Relaxed structures from a DFT study of C on La's site in LaAlO3 (R-3c)

They can include metastable forms and reference structures, such as a clean host or a free molecule. Learned potentials proposed many of the starting structures, and made any amorphous part.

A periodic cell (Al40CLa39O120, charge -3), relaxed in r2SCAN with forces of up to 0.12 eV/Å left:
200
Lattice="-2.6844 -4.6495 13.1107 8.0532 7.7492 8.7405 -13.4219 1.5498 4.3702" pbc="T T T"
Al -0.005 0.009 0.049
O 1.507 2.546 3.204
O -2.995 -0.007 3.287
O -1.294 2.143 3.287
C -0.392 1.044 3.881
Al -8.065 1.548 4.37
Al -2.79 1.537 4.375
La -2.6 -1.518 5.369
O -6.787 0.635 5.446
La 0.018 2.957 5.372
O -2.596 3.116 5.432
O 2.847 3.112 5.436
O -1.444 0.723 5.463
O -9.447 0.888 5.467
O -4.13 0.929 5.492
O -7.888 3.102 5.458
La -5.381 3.112 5.475
Al 0.028 -0.015 6.529
Al 2.67 4.639 6.54
Al -10.784 0.035 6.574
Al -5.377 -0.005 6.552
O -6.649 -0.926 7.625
O -1.317 -0.879 7.601
O -9.326 -0.672 7.646
O -3.966 3.736 7.639
O 1.416 3.733 7.643
O 4.093 3.988 7.635
O -3.982 -0.634 7.668
La -8.094 1.549 7.652
O -5.547 1.546 7.659
O -0.167 1.521 7.677
O -10.726 1.552 7.658
La -2.68 1.552 7.65
O -9.295 3.762 7.651
O -6.633 4.018 7.652
O -1.3 3.994 7.662
La 5.376 6.194 7.652
Al -2.694 -1.541 8.717
Al -10.758 3.073 8.725
Al -5.372 3.099 8.743
Al -0.002 3.094 8.723
O 6.58 7.056 9.738
O -1.399 -2.442 9.796
O -4.098 -2.18 9.843
O -7.87 0.006 9.821
La -5.372 0.006 9.83
O -2.521 0.012 9.82
La 0 -0.008 9.818
La -10.81 0.068 9.767
O -9.386 2.235 9.818
O -4.092 2.19 9.827
O 1.265 2.188 9.835
O -1.418 2.474 9.846
La -8.072 4.634 9.824
La -2.688 4.65 9.822
O -5.199 4.657 9.826
O 0.159 4.65 9.817
La 2.697 4.652 9.825
O -1.418 6.83 9.809
O 3.937 6.833 9.812
O 1.259 7.112 9.831
O -13.282 -0.064 9.933
O -6.752 2.473 9.867
O -11.95 2.403 10.044
Al -8.046 1.549 10.924
Al -2.684 1.55 10.927
Al -5.371 6.201 10.931
Al -0.015 6.195 10.911
Al 5.394 6.221 10.936
O -3.964 -3.753 12
O -10.909 -1.571 12.042
O -5.538 -1.559 12.029
La -2.687 -1.566 12.005
La -13.426 -1.535 12
La -8.061 -1.549 12.012
O -0.178 -1.55 12.016
O -9.341 0.639 11.991
O -3.948 0.622 12.019
O 1.419 0.62 12.004
O -6.641 0.901 12.024
O -1.259 0.93 12.008
La -10.733 3.093 12.019
O -8.2 3.087 12.048
La -5.38 3.118 12.03
O -2.862 3.098 12.025
La -0.004 3.107 12.008
O 2.497 3.085 12.037
O -6.642 5.284 12.003
O -1.283 5.283 11.996
O 4.056 5.271 11.975
O 1.389 5.548 12.02
O -3.955 5.561 12.014
O -0.171 7.743 12.006
La 2.638 7.727 12.001
O -5.524 7.751 12.004
La -2.704 7.762 12.029
O -12.059 0.861 12.101
Al -10.743 -0.011 13.111
Al -5.378 -0.012 13.119
Al -0.004 -0.002 13.1
Al -8.05 4.653 13.113
Al -2.704 4.662 13.112
Al 2.68 4.657 13.109
O -2.541 -3 14.076
O -4.029 8.395 14.099
La -5.316 -3.174 14.236
O -7.885 -3.096 14.188
O -9.464 -0.911 14.187
O -4.141 -0.916 14.249
O -6.804 -0.609 14.214
O -1.441 -0.577 14.173
O -10.562 1.55 14.203
La -8.057 1.554 14.208
O -5.209 1.565 14.188
La -2.691 1.564 14.201
O 0.178 1.569 14.18
La 2.688 1.556 14.196
O -6.791 3.745 14.212
O -1.416 3.749 14.187
O 3.949 3.737 14.19
O -9.467 4.021 14.231
O -4.109 4.032 14.214
O 1.266 4.035 14.22
O -7.921 6.202 14.173
O -2.524 6.204 14.197
La -0.033 6.216 14.213
O 2.864 6.207 14.187
O -12.13 -0.653 14.253
La -5.381 6.312 14.274
Al -2.643 -1.54 15.245
Al -13.423 -1.55 15.302
Al -8.054 -1.552 15.285
Al -10.738 3.097 15.3
Al -5.368 3.115 15.292
Al -0.001 3.107 15.29
O -14.716 -2.456 16.336
O -9.338 -2.461 16.368
O -12.023 -2.202 16.408
O -6.647 -2.176 16.381
La -10.757 -0.015 16.395
O -8.232 -0.005 16.397
La -5.372 0.019 16.391
O -2.853 -0.002 16.361
La 0.011 0.005 16.389
O -6.637 2.176 16.377
O -1.273 2.184 16.356
O -3.951 2.448 16.379
O -9.327 2.458 16.397
O 1.418 2.464 16.384
O -5.514 4.627 16.412
O -0.168 4.636 16.401
O 5.197 4.648 16.39
La -8.038 4.686 16.381
La -2.694 4.662 16.392
La 2.693 4.662 16.373
O -3.936 6.794 16.373
O -6.741 6.955 16.392
Al -2.684 1.534 17.472
Al -8.063 1.555 17.479
Al 2.688 1.555 17.477
Al -0.012 6.198 17.484
Al -5.374 6.255 17.465
O -1.397 0.669 18.548
La -13.493 -1.606 18.64
O -12.171 0.636 18.568
O -6.808 0.653 18.578
O -9.482 0.917 18.579
O -4.12 0.929 18.568
O 1.274 0.914 18.573
O -7.899 3.103 18.567
La -5.371 3.129 18.564
O -2.521 3.104 18.556
La -0.005 3.092 18.566
O 2.849 3.109 18.551
O -4.094 5.289 18.562
O 1.271 5.293 18.564
O -6.777 5.542 18.597
O -1.412 5.572 18.594
Al -10.75 0.002 19.662
Al -5.372 -0.007 19.652
Al 2.678 4.646 19.666
Al -8.055 4.658 19.664
Al -2.686 4.659 19.659
La -2.69 1.513 20.724
O -9.321 3.738 20.742
O -3.953 3.719 20.735
O 1.407 3.723 20.731
O -5.539 1.542 20.756
O -0.171 1.54 20.754
O -10.89 1.561 20.751
La -8.054 1.556 20.758
O -6.643 4.002 20.766
O -1.271 4.003 20.755
Al -5.369 3.097 21.843
Al -0.001 3.099 21.843
O -9.464 2.192 22.928
O -6.785 2.462 22.943
O -5.198 4.646 22.938
La -2.694 4.647 22.931
La -8.052 4.654 22.961

A periodic cell (Al40CLa39O120, charge -2, atomic moments summing to 0.6 μB), relaxed in r2SCAN:
200
Lattice="-2.6844 -4.6495 13.1107 8.0532 7.7492 8.7405 -13.4219 1.5498 4.3702" pbc="T T T"
Al 0.01 0.009 0.059
O 1.509 2.54 3.235
O -2.988 -0.023 3.317
O -1.187 1.96 3.287
C -0.468 0.862 3.712
Al -8.047 1.542 4.378
Al -2.788 1.52 4.402
O -1.405 0.687 5.429
O -2.481 3.112 5.392
O 2.856 3.118 5.442
O -6.779 0.631 5.467
O -9.441 0.887 5.465
O -4.118 0.955 5.519
La 0.069 3.023 5.452
O -7.882 3.098 5.466
La -5.391 3.112 5.487
O 1.424 0.916 5.646
Al 0.035 -0.015 6.523
Al -2.665 4.638 6.544
Al -10.772 0.03 6.58
Al -5.367 -0.008 6.566
Al 2.693 4.641 6.554
O -6.63 -0.944 7.638
O -1.295 -0.881 7.615
O -9.307 -0.679 7.642
O -3.927 3.697 7.629
O 1.427 3.713 7.635
O -6.605 4.012 7.643
O -1.253 3.999 7.634
O 4.11 3.986 7.641
O -3.96 -0.64 7.664
O -10.712 1.546 7.669
La -8.083 1.54 7.663
O -5.54 1.531 7.682
La -2.671 1.536 7.675
O -0.173 1.534 7.659
O -9.276 3.756 7.669
O 2.524 6.183 7.654
La 5.392 6.188 7.663
Al -2.681 -1.546 8.725
Al -10.748 3.073 8.731
Al -5.359 3.09 8.748
Al 0.01 3.093 8.735
O -1.397 -2.443 9.814
O -4.093 -2.18 9.844
O -7.865 0.008 9.822
La -5.363 -0.003 9.84
O -2.516 0.012 9.824
La 0.011 -0.011 9.821
La -10.799 0.057 9.772
O 1.268 2.18 9.839
O -1.42 2.479 9.839
La -8.058 4.631 9.833
O 0.171 4.648 9.82
La 2.712 4.649 9.838
O -5.183 4.656 9.817
La -2.679 4.653 9.835
O -1.411 6.827 9.824
O 3.942 6.834 9.83
O 1.266 7.11 9.836
O 6.586 7.08 9.759
O -13.263 -0.069 9.938
O -9.408 2.225 9.851
O -4.094 2.182 9.851
O -6.76 2.482 9.864
Al -8.035 1.547 10.931
Al -2.672 1.545 10.939
Al -5.358 6.197 10.938
Al -0.003 6.191 10.921
Al 5.405 6.22 10.948
O -3.944 -3.754 12.004
O -5.518 -1.569 12.046
La -2.667 -1.575 12.006
O -0.163 -1.557 12.033
La -13.411 -1.539 12.007
La -8.056 -1.546 12.018
O -9.311 0.631 12.017
O 1.437 0.61 12.012
O -6.612 0.898 12.015
O -1.236 0.925 12.003
La -10.711 3.083 12.025
La -5.368 3.115 12.037
O -2.842 3.086 12.041
La 0.01 3.103 12.019
O 2.509 3.078 12.046
O -6.625 5.274 12.008
O -1.267 5.275 12.008
O 4.07 5.257 11.98
O -3.939 5.55 12.011
O 1.405 5.542 12.022
O -5.516 7.743 12.022
O -0.15 7.74 12.017
La 2.648 7.714 12.01
La -2.692 7.755 12.038
O -10.893 -1.571 12.051
O -3.919 0.603 12.05
O -12.024 0.883 12.079
O -8.184 3.081 12.06
Al -10.73 -0.01 13.117
Al -5.364 -0.019 13.131
Al 0.011 -0.001 13.108
Al -8.036 4.652 13.122
Al -2.692 4.658 13.12
Al 2.691 4.651 13.116
O -2.501 -3 14.085
La 5.452 6.198 14.131
O -4.022 8.392 14.116
La -5.348 -3.17 14.196
O -7.881 -3.098 14.196
O -9.469 -0.917 14.215
O -12.136 -0.641 14.243
O -6.806 -0.611 14.206
O -1.433 -0.558 14.194
O -10.555 1.549 14.207
La -8.048 1.554 14.213
O -5.204 1.556 14.198
La -2.68 1.573 14.205
O 0.195 1.573 14.179
La 2.702 1.551 14.201
O -6.783 3.744 14.225
O -1.409 3.743 14.207
O 3.961 3.736 14.202
O -9.461 4.021 14.233
O -4.101 4.025 14.216
O 1.277 4.038 14.23
O -7.904 6.206 14.176
O -2.518 6.2 14.202
La -0.022 6.21 14.224
O 2.883 6.212 14.187
O -4.145 -0.948 14.301
La -5.366 6.307 14.282
Al -2.604 -1.539 15.246
Al -13.411 -1.553 15.307
Al -8.037 -1.554 15.295
Al -10.727 3.094 15.306
Al -5.355 3.114 15.299
Al 0.012 3.097 15.3
O -14.692 -2.467 16.347
O -9.296 -2.469 16.396
O -11.992 -2.201 16.399
O -6.581 -2.173 16.367
O -2.878 -0.075 16.43
La -10.743 -0.015 16.399
O -8.204 -0.011 16.405
La -5.378 0.041 16.396
La 0.042 0 16.393
O -1.26 2.14 16.365
O -6.622 2.179 16.393
O -3.932 2.427 16.373
O -9.31 2.452 16.398
O 1.434 2.455 16.386
O -5.493 4.623 16.421
O -0.162 4.616 16.422
O 5.216 4.646 16.395
La -8.022 4.678 16.386
La -2.686 4.659 16.4
La 2.704 4.654 16.38
O -3.919 6.791 16.387
O -6.724 6.957 16.4
Al -8.051 1.55 17.489
Al -2.679 1.526 17.485
Al 2.7 1.554 17.486
Al -0.001 6.192 17.491
Al -5.361 6.251 17.472
La -13.462 -1.616 18.64
O -12.165 0.634 18.587
O -6.792 0.629 18.585
O -1.418 0.634 18.578
O -9.473 0.908 18.577
O -4.11 0.946 18.587
O 1.272 0.919 18.575
O -7.889 3.093 18.581
La -5.359 3.132 18.576
O -2.499 3.103 18.555
La 0.011 3.096 18.574
O 2.855 3.108 18.559
O -4.085 5.284 18.575
O 1.273 5.292 18.586
O -6.768 5.534 18.6
O -1.41 5.581 18.598
Al -10.736 -0.003 19.671
Al -8.041 4.649 19.675
Al 2.693 4.643 19.669
Al -2.673 4.658 19.665
La -2.68 1.535 20.747
O -3.938 3.715 20.746
O -5.531 1.527 20.777
O -10.869 1.554 20.763
La -8.042 1.555 20.769
O -9.306 3.736 20.756
O 1.427 3.72 20.752
O -6.625 3.997 20.769
O -1.254 4 20.756
Al -5.359 3.094 21.855
Al 0.006 3.092 21.851
O -9.46 2.189 22.945
O -5.187 4.648 22.94
La -2.683 4.646 22.944
O -6.779 2.467 22.953
La -8.039 4.65 22.969

A periodic cell (Al16CLa15O48, charge -2, atomic moments summing to 0.6 μB), relaxed in r2SCAN with forces of up to 0.26 eV/Å left:
80
Lattice="-5.3688 3.0997 8.7405 -5.3688 -3.0997 -8.7405 0 -6.1993 8.7405" pbc="T T T"
Al -5.384 -3.097 -8.674
C -5.86 -2.264 -4.882
Al -5.379 -6.146 -4.383
O -6.606 -2.43 -3.602
O -5.199 -4.748 -3.142
O -3.868 -2.298 -3.069
Al -5.324 -3.132 -2.206
O -6.82 -3.887 -1.247
O -5.595 -1.522 -1.204
La -5.375 -6.22 -1.084
La -2.657 -1.562 -1.071
La -8.083 -1.548 -1.054
O -4.113 -3.77 -0.927
Al -2.7 -4.658 -0.013
Al -5.39 -0.007 -0.021
O -9.325 -0.869 0.933
O -4.018 -0.916 0.931
O -5.191 -7.682 1.002
O -6.722 -5.56 1.02
O -7.9 -3.13 1.115
La -5.387 -3.105 1.097
O -2.494 -3.132 1.106
O -1.389 -0.745 1.088
O -4.013 -5.317 1.169
O -6.669 -0.771 1.156
Al -5.314 -6.233 2.165
Al -8.111 -1.524 2.209
Al -2.664 -1.538 2.198
O -4.118 -2.432 3.138
La -2.651 -4.645 3.249
O -9.393 -2.46 3.199
O -3.014 0.009 3.239
O -6.662 -7.247 3.272
O -3.924 -6.75 3.335
O -5.613 -4.703 3.273
La -8.096 -4.609 3.265
O -8.046 0.015 3.251
La -5.45 -0.038 3.264
O -6.767 -2.28 3.394
O -1.473 -2.339 3.41
Al -5.381 -3.131 4.374
Al -8.077 1.513 4.356
Al -2.798 1.534 4.379
O -9.346 -3.999 5.328
O -3.97 -3.984 5.312
O -6.61 0.703 5.348
La -5.302 -6.267 5.404
La -2.662 -1.581 5.392
La -8.115 -1.512 5.409
O -7.838 -6.251 5.49
O -2.519 -6.239 5.512
O -5.169 -1.583 5.478
O -1.282 -3.861 5.563
O -6.651 -3.83 5.586
O -3.933 0.805 5.612
Al -8.054 -4.659 6.559
Al -2.699 -4.656 6.55
Al -5.371 -0.021 6.566
O -9.464 -5.503 7.526
O -4.103 -5.466 7.541
O -6.802 -0.845 7.513
O -8.271 -3.079 7.609
O -2.867 -3.072 7.593
O -5.534 1.559 7.629
La -5.404 -3.092 7.661
O -6.793 -5.319 7.813
O -1.406 -5.332 7.761
O -4.133 -0.701 7.811
Al -2.727 -1.562 8.737
O -6.691 -2.454 9.705
La -2.658 -4.738 9.841
La -8.115 -4.692 9.907
O -5.173 -4.7 9.881
O -4.005 -2.29 9.919
La -5.378 0.097 9.892
Al -5.367 -3.109 10.918
O -6.701 -3.925 11.956
O -5.526 -1.526 11.973
O -4.031 -3.744 12.138
La -5.409 -3.093 14.215

A periodic cell (Al16CLa15O48, charge -2, atomic moments summing to 0.6 μB), relaxed in r2SCAN with forces of up to 0.17 eV/Å left:
80
Lattice="-5.3688 3.0997 8.7405 -5.3688 -3.0997 -8.7405 0 -6.1993 8.7405" pbc="T T T"
C -4.41 -2.61 -5.651
Al -5.372 -6.149 -4.404
Al -8.006 -1.572 -4.402
O -6.701 -2.283 -3.272
O -5.214 -4.678 -3.242
O -3.904 -2.189 -3.025
Al -5.374 -3.097 -2.24
O -6.809 -3.966 -1.254
La -5.413 -6.186 -1.129
La -8.058 -1.573 -1.143
O -4.126 -3.869 -0.966
O -5.551 -1.594 -0.998
La -2.685 -1.54 -1.032
Al -0.022 -0.008 0.023
O -5.304 -7.617 0.874
O -9.307 -0.888 0.873
O -6.641 -5.404 0.979
O -7.844 -3.075 1.039
O -3.994 -0.8 1.007
La -5.354 -3.112 1.074
O -2.558 -3.095 1.052
O -1.36 -0.756 1.079
O -3.946 -5.374 1.269
O -6.69 -0.635 1.286
Al -8.101 -1.601 2.138
Al -5.416 -6.238 2.159
Al -2.638 -1.525 2.19
O -6.863 -6.922 3.123
O -9.423 -2.511 3.108
O -4.117 -2.394 3.129
La -8.065 -4.666 3.274
O -5.502 -4.687 3.325
La -2.676 -4.605 3.271
O -8.444 0.032 3.323
La -5.327 -0.001 3.267
O -2.88 -0.025 3.297
O -4.116 -7.093 3.357
O -1.472 -2.415 3.352
O -6.809 -2.21 3.41
Al -2.654 -7.709 4.445
Al -5.369 -3.089 4.383
O -6.653 0.688 5.29
La -5.41 -6.28 5.434
O -7.92 -6.158 5.416
O -2.518 -6.141 5.368
O -9.34 -3.911 5.355
O -3.96 -3.901 5.35
O -5.167 -1.538 5.444
La -2.608 -1.5 5.39
La -8.133 -1.554 5.463
O -6.654 -3.779 5.6
O -1.291 -3.784 5.587
O -3.975 0.843 5.569
Al -8.059 -4.648 6.55
Al -2.706 -4.646 6.538
Al -5.378 -0.018 6.538
O -9.469 -5.511 7.498
O -4.12 -5.538 7.466
O -6.81 -0.868 7.48
La -5.358 -3.098 7.649
O -5.549 1.524 7.61
O -6.792 -5.394 7.747
O -1.436 -5.421 7.69
O -8.235 -3.13 7.676
O -2.863 -3.145 7.702
O -4.125 -0.736 7.78
Al -5.389 -6.187 8.744
Al -8.061 -1.566 8.74
Al -2.7 -1.549 8.736
O -6.643 -2.359 9.708
La -8.156 -4.683 9.806
O -5.17 -4.61 9.767
La -2.609 -4.695 9.864
La -5.389 0.071 9.857
O -3.961 -2.227 9.983
Al -5.382 -3.113 10.907
O -6.819 -4.012 11.84
O -4.123 -3.862 12.122
O -5.553 -1.615 12.066
La -5.336 -3.08 14.204

A periodic cell (Al16CLa15O48, atomic moments summing to 0.7 μB), relaxed in r2SCAN with forces of up to 0.22 eV/Å left:
80
Lattice="-5.3688 3.0997 8.7405 -5.3688 -3.0997 -8.7405 0 -6.1993 8.7405" pbc="T T T"
C -4.512 -3.175 -4.443
O -5.037 -4.271 -3.754
O -4.255 -2.206 -3.45
O -6.872 -2.327 -3.107
Al -5.475 -3.07 -2.111
O -6.648 -4.168 -1.253
O -3.99 -3.855 -1.265
La -8.124 -1.538 -1.095
La -5.391 -6.279 -1.048
O -5.494 -1.653 -0.952
La -2.68 -1.521 -1.039
Al -2.713 -4.667 -0.007
Al -5.397 -0.001 0.009
Al -0.029 -0.025 0.061
O -7.835 -3.058 0.93
O -5.296 -7.689 0.981
O -2.669 -3.059 0.968
O -9.405 -0.888 0.993
O -1.473 -0.725 1.006
O -6.79 -5.498 1.103
O -4.131 -5.28 1.075
La -5.371 -3.125 1.135
O -4.101 -0.795 1.123
O -6.819 -0.559 1.292
Al -8.161 -1.648 2.145
Al -5.386 -6.264 2.203
Al -2.652 -1.542 2.192
O -9.402 -2.699 3.045
O -3.906 -6.812 3.224
La -8.083 -4.729 3.222
La -2.728 -4.614 3.24
O -1.39 -2.467 3.205
O -4.053 -2.436 3.203
O -6.726 -6.99 3.282
O -5.51 -4.663 3.311
O -6.776 -2.24 3.321
La -5.309 -0.034 3.261
O -2.833 -0.077 3.352
O -8.683 -0.188 3.584
Al -2.666 -7.644 4.346
Al -5.38 -3.107 4.362
Al -2.659 1.508 4.352
La -5.481 -6.152 5.402
O -8.049 -6.128 5.381
O -2.529 -6.142 5.383
O -4.041 -3.916 5.44
O -5.287 -1.527 5.402
La -2.709 -1.529 5.404
O -9.437 -3.776 5.488
O -6.704 -3.822 5.544
O -6.891 0.664 5.466
O -4.145 0.905 5.464
O -1.327 -3.588 5.568
La -7.924 -1.688 5.562
Al -5.393 -0.016 6.543
Al -8.085 -4.668 6.565
Al -2.707 -4.646 6.559
O -4.046 -5.621 7.522
O -9.423 -5.535 7.578
O -6.734 -5.467 7.637
O -1.336 -5.392 7.617
O -6.663 -0.954 7.617
O -3.973 -0.737 7.589
O -8.144 -3.179 7.731
La -5.336 -3.138 7.689
O -5.517 1.491 7.661
O -2.871 -3.205 7.76
Al -2.703 -1.58 8.717
O -5.244 -4.574 9.692
La -8.148 -4.671 9.83
La -5.433 0.038 9.811
La -2.623 -4.71 9.908
O -6.812 -2.378 9.899
O -4.124 -2.129 9.888
Al -5.399 -3.139 10.913
O -6.7 -4.206 11.899
O -4.001 -3.889 11.946
O -5.558 -1.748 12.188
Al -5.377 -0.044 12.985
La -5.347 -3.118 14.233

A periodic cell (Al16CLa15O48, charge +1), relaxed in HSE06 with forces of up to 0.17 eV/Å left:
80
Lattice="-5.3688 3.0997 8.7405 -5.3688 -3.0997 -8.7405 0 -6.1993 8.7405" pbc="T T T"
Al -5.383 -6.146 -4.396
Al -2.739 -1.585 -4.403
Al -8.133 -1.496 -4.175
O -5.41 -4.63 -3.31
O -4.041 -2.173 -3.193
O -6.829 -2.219 -3.08
Al -5.382 -3.095 -2.251
La -5.291 -6.153 -1.154
O -3.983 -3.923 -1.193
La -2.716 -1.571 -1.183
O -6.676 -4.007 -1.084
La -8.036 -1.552 -1.022
O -5.363 -1.643 -0.933
Al -8.067 -4.626 0.011
Al -5.363 -0.003 -0.004
O -5.082 -7.552 0.822
O -2.508 -2.903 0.849
O -7.973 -3.046 1.021
O -9.296 -0.727 1.002
La -5.445 -3.091 1.059
O -6.781 -5.527 1.191
O -4.049 -5.106 1.174
O -6.644 -0.687 1.178
O -3.886 -0.643 1.209
O -1.187 -0.318 1.75
Al -5.228 -6.192 2.079
Al -2.765 -1.762 2.201
Al -8.109 -1.51 2.207
C -1.5 0.339 2.786
O -6.551 -7.771 3.081
O -4.086 -2.53 3.134
O -3.905 -6.892 3.179
O -1.44 -2.558 3.214
O -9.389 -2.467 3.188
O -6.716 -2.389 3.25
La -2.662 -4.721 3.306
La -8.078 -4.563 3.265
La -5.462 -0.019 3.299
O -5.579 -4.896 3.433
O -7.953 -0.067 3.369
O -2.493 -0.16 3.477
Al -5.392 -3.115 4.375
O -7.874 -6.044 5.207
O -5.202 -1.446 5.315
O -2.603 -6.148 5.389
O -4.032 -3.876 5.448
La -8.162 -1.497 5.391
La -5.336 -6.24 5.478
O -9.38 -3.788 5.495
O -6.742 0.804 5.532
O -1.332 -3.826 5.57
O -6.716 -3.672 5.584
La -2.621 -1.637 5.593
O -4.109 0.986 5.574
Al -2.699 -4.667 6.538
Al -8.038 -4.637 6.531
Al -5.392 0 6.571
O -9.39 -5.62 7.407
O -6.686 -0.974 7.524
O -6.706 -5.507 7.579
O -4.034 -5.52 7.571
La -5.459 -3.065 7.593
O -4 -0.74 7.62
O -2.807 -3.117 7.672
O -1.39 -5.474 7.76
O -8.129 -3.233 7.836
O -5.575 1.485 7.919
Al -10.601 -6.101 8.711
Al -8.037 -1.531 8.721
La -2.863 -4.492 9.618
O -5.332 -4.543 9.685
La -8.027 -4.691 9.887
O -6.734 -2.243 9.916
O -4.054 -2.211 9.877
La -5.337 0.002 9.874
Al -5.366 -3.096 10.929
O -3.86 -4.021 11.912
O -6.622 -4.005 11.984
O -5.359 -1.68 12.163
La -5.445 -3.066 14.197

A periodic cell (Al16CLa15O48, net moment 1 μB), relaxed in HSE06 with forces of up to 0.11 eV/Å left:
80
Lattice="-5.3688 3.0997 8.7405 -5.3688 -3.0997 -8.7405 0 -6.1993 8.7405" pbc="T T T"
C -6.656 -2.82 -5.866
Al -5.38 -6.15 -4.39
Al -2.732 -1.582 -4.401
Al -8.1 -1.527 -4.255
O -5.382 -4.64 -3.296
O -4.024 -2.179 -3.177
O -6.807 -2.215 -3.088
Al -5.379 -3.1 -2.246
O -3.984 -3.926 -1.176
La -2.713 -1.562 -1.176
La -5.304 -6.16 -1.146
O -6.68 -4.015 -1.099
La -8.046 -1.556 -1.04
O -5.373 -1.654 -0.93
Al -5.368 -0.005 -0.006
O -5.081 -7.55 0.818
O -2.521 -2.883 0.859
O -7.971 -3.041 1.01
O -9.305 -0.738 1.017
La -5.426 -3.089 1.068
O -6.776 -5.504 1.184
O -4.056 -5.121 1.191
O -6.666 -0.674 1.173
O -3.953 -0.648 1.2
O -1.264 -0.289 1.622
Al -5.27 -6.235 2.113
Al -2.732 -1.677 2.204
Al -8.103 -1.514 2.205
O -6.629 -7.655 3.012
O -4.063 -2.507 3.142
O -3.911 -6.9 3.194
O -9.372 -2.482 3.199
O -1.418 -2.55 3.209
O -6.704 -2.397 3.237
La -2.672 -4.699 3.303
La -8.077 -4.572 3.258
La -5.451 -0.017 3.294
O -5.571 -4.883 3.442
O -7.949 -0.079 3.385
O -2.495 -0.147 3.466
Al -5.387 -3.112 4.376
O -7.886 -6.059 5.19
O -5.221 -1.444 5.313
O -2.599 -6.137 5.378
La -8.157 -1.503 5.399
La -5.346 -6.261 5.466
O -4.034 -3.861 5.458
O -9.382 -3.804 5.503
O -6.73 0.817 5.535
O -1.338 -3.808 5.571
O -6.721 -3.671 5.585
La -2.608 -1.607 5.553
O -4.087 0.972 5.554
Al -2.698 -4.662 6.548
Al -8.041 -4.647 6.535
Al -5.386 -0.002 6.568
O -9.396 -5.633 7.426
O -6.689 -0.979 7.527
O -6.71 -5.52 7.565
O -4.036 -5.54 7.561
La -5.437 -3.077 7.602
O -4.002 -0.758 7.607
O -1.383 -5.474 7.733
O -2.806 -3.136 7.699
O -8.132 -3.239 7.844
O -5.569 1.472 7.91
Al -8.04 -1.531 8.731
Al -2.698 -1.538 8.75
Al -10.643 -6.119 8.761
O -5.342 -4.532 9.669
La -2.827 -4.543 9.688
La -8.041 -4.693 9.889
O -6.74 -2.228 9.924
O -4.06 -2.192 9.888
La -5.346 0.026 9.889
Al -5.37 -3.094 10.929
O -3.928 -4.006 11.913
O -6.642 -4.007 11.972
O -5.37 -1.679 12.173
La -5.423 -3.074 14.201

A periodic cell (Al16CLa15O48, charge -1), relaxed in HSE06 with forces of up to 0.37 eV/Å left:
80
Lattice="-5.3688 3.0997 8.7405 -5.3688 -3.0997 -8.7405 0 -6.1993 8.7405" pbc="T T T"
Al -5.367 -3.083 -8.668
C -5.946 -2.358 -4.896
Al -5.37 -6.126 -4.372
Al -2.703 -1.565 -4.383
O -6.577 -2.479 -3.676
O -5.118 -4.721 -3.159
O -3.958 -2.148 -3.109
Al -5.274 -3.139 -2.195
O -6.722 -3.988 -1.225
O -5.645 -1.559 -1.183
La -5.36 -6.201 -1.108
La -2.626 -1.564 -1.065
O -3.995 -3.718 -0.991
La -8.106 -1.543 -1.017
Al -2.686 -4.649 0.007
O -5.149 -7.635 0.954
O -9.37 -0.877 1
O -4.099 -0.946 1.012
O -7.874 -3.084 1.059
La -5.378 -3.071 1.09
O -2.445 -3.081 1.065
O -6.739 -0.647 1.124
O -1.459 -0.624 1.07
O -6.801 -5.595 1.154
O -4.089 -5.189 1.166
Al -5.274 -6.212 2.15
Al -8.104 -1.509 2.217
Al -2.657 -1.531 2.203
O -9.336 -2.504 3.225
O -4.037 -2.543 3.173
O -6.527 -7.468 3.312
O -3.882 -6.783 3.264
La -8.081 -4.58 3.275
La -2.637 -4.628 3.257
O -6.681 -2.276 3.287
O -8.028 -0.021 3.322
La -5.458 -0.029 3.262
O -3.035 -0.024 3.307
O -5.618 -4.795 3.382
O -1.407 -2.307 3.362
Al -5.386 -3.115 4.374
O -7.755 -6.222 5.406
O -2.503 -6.141 5.426
O -9.419 -4.039 5.408
La -2.683 -1.607 5.403
La -8.084 -1.498 5.409
O -5.157 -1.502 5.392
La -5.27 -6.152 5.518
O -4.055 -3.949 5.452
O -6.691 0.715 5.459
O -6.745 -3.682 5.552
O -1.365 -3.725 5.556
O -3.998 0.947 5.595
Al -8.042 -4.647 6.557
Al -2.67 -4.638 6.568
Al -5.36 -0.004 6.571
O -9.347 -5.602 7.552
O -3.974 -5.584 7.598
O -6.695 -0.948 7.557
O -6.655 -5.271 7.692
O -1.287 -5.321 7.66
O -8.286 -3.119 7.69
La -5.401 -3.057 7.684
O -2.873 -3.135 7.708
O -4.012 -0.688 7.68
O -5.532 1.512 7.717
Al -5.381 -6.199 8.727
Al -2.717 -1.553 8.745
La -2.679 -4.72 9.794
O -5.142 -4.64 9.818
O -6.782 -2.48 9.809
La -8.098 -4.69 9.899
O -4.113 -2.129 9.883
La -5.37 0.105 9.912
Al -5.36 -3.086 10.922
O -6.6 -4.009 11.995
O -3.902 -3.696 12.018
O -5.548 -1.558 12.05
Al -2.833 -4.635 13.118
La -5.417 -3.06 14.226
